Computed values

HISS predicts that a (110)-oriented film of CaNbRh₂ (about 9 Å thick, orientation given in the ordered crystal's axes, with lithium in place of the outermost calcium) has a theoretical band gap E_g of 0.00 eV. HSE gives TiMoPt2Al4 [Pmm2] a theoretical band gap E_g of 0.00 eV. HSEsol+SOC predicts that CsPtF₆ [R3̄m] has a theoretical band gap E_g of 0.00 eV. HSE predicts that a (100)-oriented film of SrScP (about 10 Å thick, orientation given in the ordered crystal's axes, with yttrium in place of the outermost scandium) has a theoretical band gap E_g of 0.00 eV. HSE gives the Pb₃Sn₂Se₄Te(112̄0) surface [R3m] (slab thickness = 4.3 Å) a theoretical band gap E_g of 1.81 eV. r²SCAN predicts that the (001) surface of Hf5Ru6Sn [Immm] (20.4 Å film) has a theoretical band gap E_g of 0.00 eV. As measured, NpO2 (Fm-3m) has an optical gap of 2.85 eV (give or take 0.1, at room temperature, by optical absorption, on an epitaxial film). r²SCAN predicts that the fluorite NpO₂(110) surface (slab thickness = 9.4 Å) has a theoretical band gap E_g of 0.35 eV. r²SCAN predicts that B1 PuSe has a theoretical band gap E_g of 0.00 eV. HSE gives the MoCr(110) surface [Fd3̄m] (slab thickness = 8.5 Å) a theoretical band gap E_g of 0.00 eV. HSE gives the Cd₄SnSe₅(100) surface [I4/mmm] (slab thickness = 6.0 Å) a theoretical band gap E_g of 0.00 eV. HSE predicts that the CaY₂Cu(110) surface [P4/mmm] (slab thickness = 4.9 Å) has a theoretical band gap E_g of 0.00 eV. When bulk RhPdO2 (R-3m) is measured, the band gap is 0 eV (metallic, no gap). HSE gives the delafossite RhPdO₂(101̄0) surface (slab thickness = 4.4 Å) a theoretical band gap E_g of 0.00 eV.